{"formula": "ZrSi", "sg": "No. 65", "xc": "DFT (r2SCAN)", "average volume per atom [Å³ per atom]": 18, "observed": "ZrSi (Cmcm): volume = 17.49 Å³/atom (diffraction)"}
{"formula": "HfPt", "sg": "Pmma", "xc": "PET-OMat-S (machine-learned potential)", "average volume per atom [Å³ per atom]": 18, "observed": "HfPt (Pm-3m): volume = 16.85 Å³/atom (diffraction)"}
{"formula": "C10H8Br2Cl2N2Pt", "sg": "No. 2", "case": "at 2 GPa", "xc": "r2SCAN+D3(BJ)", "average volume per atom [Å³ per atom]": 12, "observed": "C10H8Br2Cl2N2Pt (P-1) at ambient pressure: volume = 13.07 Å³/atom (150 K, diffraction)"}
{"formula": "Ca2Ag2AlSn3", "sg": "No. 8", "case": "at 0.5 GPa", "xc": "r2SCAN+SOC", "average volume per atom [Å³ per atom]": 24}
{"formula": "Sc3Cu2Cd", "sg": "P4/mmm", "xc": "DFT-LDA", "average volume per atom [Å³ per atom]": 17}
{"formula": "CuAu5In2", "sg": "Pmm2", "xc": "MACE-MPA-0 (machine-learned potential)", "average volume per atom [Å³ per atom]": 18}
{"formula": "Ca4Sn2S3O5", "sg": "No. 6", "case": "-1% biaxial strain in the (001) plane", "xc": "hybrid DFT (HSE06)", "average volume per atom [Å³ per atom]": 17}
{"formula": "ScNiNS", "sg": "P4/mmm", "xc": "mBEEF", "average volume per atom [Å³ per atom]": 13}
{"formula": "Lu3ScSb4", "sg": "No. 221", "xc": "rMS-RPBEl", "average volume per atom [Å³ per atom]": 27}
{"formula": "Co6GaAl5", "sg": "No. 65", "xc": "DFT (r2SCAN)", "average volume per atom [Å³ per atom]": 11}
{"formula": "Ge5Se3Te2", "sg": "No. 12", "case": "at 1.5 GPa", "xc": "DFT (r2SCAN)", "average volume per atom [Å³ per atom]": 23}
{"formula": "Pt6Ga8Si", "sg": "No. 148", "xc": "PBEsol+SOC", "average volume per atom [Å³ per atom]": 16}
{"formula": "La2SbSe", "sg": "Imma", "xc": "PET-OMat-S (machine-learned potential)", "average volume per atom [Å³ per atom]": 32}
{"formula": "Ti2CuAl4", "sg": "No. 166", "xc": "DFT (r2SCAN)", "average volume per atom [Å³ per atom]": 15}
{"formula": "Li8Cu", "sg": "No. 139", "case": "-2% biaxial strain in the (100) plane", "xc": "DFT (r2SCAN)", "remark": "doubtful", "average volume per atom [Å³ per atom]": 17}
{"formula": "BaLaPt", "sg": "P4/nmm", "xc": "SOGGA", "average volume per atom [Å³ per atom]": 32}
{"formula": "NiAgGa4", "sg": "No. 123", "xc": "SevenNet-l3i5 (machine-learned potential)", "remark": "doubtful: it relaxed to a cell whose proportions differ from the given one's by over 8%", "average volume per atom [Å³ per atom]": 18}
{"formula": "Ag4Au4Al", "sg": "Cm", "case": "-2% biaxial strain in the (001) plane", "xc": "DFT (r2SCAN)", "average volume per atom [Å³ per atom]": 17}
{"formula": "L12 TiPd3", "sg": "No. 221", "case": "-2.4% uniaxial strain along [111]", "xc": "DFT (r2SCAN)", "average volume per atom [Å³ per atom]": 15, "observed": "unstrained TiPd3 (Pm-3m): volume = 13.94 Å³/atom (diffraction)"}
{"formula": "NbMo6", "sg": "No. 166", "case": "+1.2% biaxial strain in the (0001) plane", "xc": "DFT (r2SCAN)", "average volume per atom [Å³ per atom]": 16}
{"formula": "Cd2Zn4STe2Se3", "sg": "No. 8", "xc": "hybrid DFT (HSE06)", "average volume per atom [Å³ per atom]": 26}
{"formula": "HfZr4Zn", "sg": "No. 123", "case": "+1.5% biaxial strain in the (100) plane", "xc": "DFT (PBEsol)", "average volume per atom [Å³ per atom]": 21}
{"formula": "In3As2Sb", "sg": "No. 71", "case": "+2% biaxial strain in the (001) plane", "xc": "PET-OMAD-S (machine-learned potential)", "average volume per atom [Å³ per atom]": 25}
{"formula": "MnPtCu2", "sg": "No. 123", "case": "at 5 GPa", "xc": "DFT (r2SCAN)", "average volume per atom [Å³ per atom]": 13}